Simulation summary

## ordered SnReSe₀.₅Te₃.₅ (space group P3m1)
rVV10 results
average volume per atom: 29.0 Å³/atom

## CdLi₄GeO₄ (space group C2/m)
MACE-MPA-0 (machine-learned potential) results
average volume per atom: 11.4 Å³/atom

## NiSi₂ (space group Fm-3m)
PBEsol results
average volume per atom: 13.1 Å³/atom
experiment: volume = 13.17 Å³/atom (diffraction)

## ordered Sn₀.₂Ge₀.₈S₀.₄Se₀.₆ (space group R3m)
PET-OMat-S (machine-learned potential) results
average volume per atom: 23.7 Å³/atom

## ordered MnS₀.₅Se₀.₅ (space group R-3m)
SevenNet-0 (machine-learned potential) results
average volume per atom: 18.6 Å³/atom

## AlB2-type HfB₂ (space group P6/mmm), +1.6% uniaxial strain parallel to [0001]
optB88-vdW results
average volume per atom: 10.0 Å³/atom
experiment: unstrained HfB2 (P6/mmm): volume = 9.90 Å³/atom (diffraction)

## Sn₂Zn₃Se₂Te₃ (space group I4mm), pressure: 2 GPa
LDA results
average volume per atom: 23.2 Å³/atom

## ordered NiGe₀.₁₂₅Si₀.₈₇₅ (space group Pm), +4.5% uniaxial strain parallel to [100]
PBE results
average volume per atom: 12.5 Å³/atom

## hexagonal CuSe
PBEsol results
average volume per atom: 19.5 Å³/atom
experiment: volume = 19.31 Å³/atom (diffraction)

## ordered Hf₀.₂₅Ti₀.₇₅O₂ (space group C2/m), +1.5% uniaxial strain parallel to [001]
GFN1-xTB (tight binding) results
average volume per atom: 9.7 Å³/atom

## Al₃AsSb₂ (space group I-4m2)
SCAN results
average volume per atom: 27.1 Å³/atom

## AlFe₃Ge (space group Pm-3m)
PBEsol results
average volume per atom: 15.6 Å³/atom

## Cd3Sn2MgSe6 (space group P4mm)
rVV10 results
average volume per atom: 28.6 Å³/atom

## AlGaCO (space group P3m1), pressure: 15 GPa
PBEsol results
average volume per atom: 11.0 Å³/atom

## MgSiNSb (space group P3m1), +2% uniaxial strain parallel to [0001]
RPBE results
average volume per atom: 21.0 Å³/atom

## V6SbN2 (space group P312)
PET-OMAD-S (machine-learned potential) results
average volume per atom: 13.0 Å³/atom

## In2AsSb (space group P3m1), at 3 GPa
PBEsol results
average volume per atom: 29.5 Å³/atom

## Pd₂SrAs₂ (space group P4/mmm)
PBE results
average volume per atom: 20.7 Å³/atom

## PbSiPAs (space group R3m)
rev-vdW-DF2 results
average volume per atom: 23.5 Å³/atom

## HgK₂As (space group P6₃/mmc), biaxially strained by +2% in the (10-10) plane
PBEsol results
average volume per atom: 31.2 Å³/atom

## Fe2Co3Ni2 (space group I4mm), +3.6% uniaxial strain along [110]
MEAM (force field) results
average volume per atom: 11.4 Å³/atom

## La4Fe3Si5 (space group Amm2)
PBE results
average volume per atom: 20.9 Å³/atom

## CoCu (space group P-6m2)
WC results
average volume per atom: 10.9 Å³/atom

## ordered MoS₀.₅Se₁.₅ (space group P-3m1), biaxially strained by -1.6% in the (0001) plane
GFN1-xTB (tight binding) results
remark: doubtful: it relaxed to a cell whose proportions differ from the given one's by over 8%
average volume per atom: 19.1 Å³/atom